Simulation summary

When monoclinic Br2 Cd1 Cl1 Rb1 (space group P2<sub>1</sub>/m) is calculated with HSE06 hybrid DFT, the calculated bandgap is 4.27 eV.
As measured, Sn3N4 (Fd-3m) has a band gap of 1.6 eV (powder, soft X-ray absorption and emission spectroscopy). We ran BEEF-vdW on rhombohedral tritin tetranitride (space group R-3m) and found that its calculated bandgap is 0.00 eV.
When monoclinic Mg4 S1 Te3 (space group Cm) ((001) plane strained biaxially by -1%) is calculated with r2SCAN meta-GGA, the calculated bandgap is 2.55 eV.
When orthorhombic Al4 Ge1 Hf1 O10 (space group Amm2) (P = 10 GPa) is calculated with AM05, the calculated bandgap is 4.47 eV.
When tetragonal Al1 Ru1 Ti1 (space group I4mm) is calculated with AM05, the calculated bandgap is 0.00 eV.
In experiments on unstrained ZnS0.5Te0.5 (alloy), the band gap is 2.36 eV. We ran DD-r²SCANH on Zn2STe (space group R3m) (+3.6% shear strain between [0001] and [1-100]) and found that its calculated bandgap is 1.55 eV.
When trigonal As2 Ca2 Sr1 (space group P-3m1) ((0001) plane strained biaxially by +2.4%) is calculated with optB88-vdW, the calculated bandgap is 1.36 eV.
When tetragonal Bi1 F4 Li1 (space group I4<sub>1</sub>/amd) is calculated with r2SCAN meta-GGA, the calculated bandgap is 5.18 eV.
In experiments on SnSe2 (P-3m1), the band gap is 1.23 eV (piezoreflectance and absorption). We ran SCAN0 on 1T-stannic selenide (space group P-3m1) and found that its calculated bandgap is 2.23 eV.
We ran r²SCAN+rVV10 on cubic Ga1 Lu1 Ni4 (space group F-43m) and found that its calculated bandgap is 0.00 eV.
When cubic Cr2 Ti1 (space group Fd-3m) (uniaxially strained by +1% along [111], zero transverse strain) is calculated with SCAN, the calculated bandgap is 0.00 eV.
We ran BLYP on cubic Cr1 Ga1 Mn2 (space group Fm-3m) ((001) plane strained biaxially by +1.2%) (remark: doubtful) and found that its calculated bandgap is 0.00 eV.
We ran HSE06 hybrid DFT on tetragonal Bi2 Nb3 Ti1 V2 (space group I4mm) and found that its calculated bandgap is 0.00 eV.
When monoclinic Li1 Na2 S1 Se3 Ta1 (space group Cm) is calculated with HSE06 hybrid DFT, the calculated bandgap is 3.64 eV.
When cubic Cs2 O6 Os1 Sr1 (space group Fm-3m) (in the unit cell of Rb<sub>2</sub>SrOsO<sub>6</sub>) is calculated with r2SCAN meta-GGA (remark: doubtful: two programs disagree under PBEsol), the calculated bandgap is 1.45 eV.
Measurements on InTe (I4/mcm) find a band gap of 0.22 eV (polycrystal, optical absorption). When hexagonal indium(II) telluride (space group P-6m2) is calculated with r²SCAN+D3(BJ), the calculated bandgap is 0.76 eV.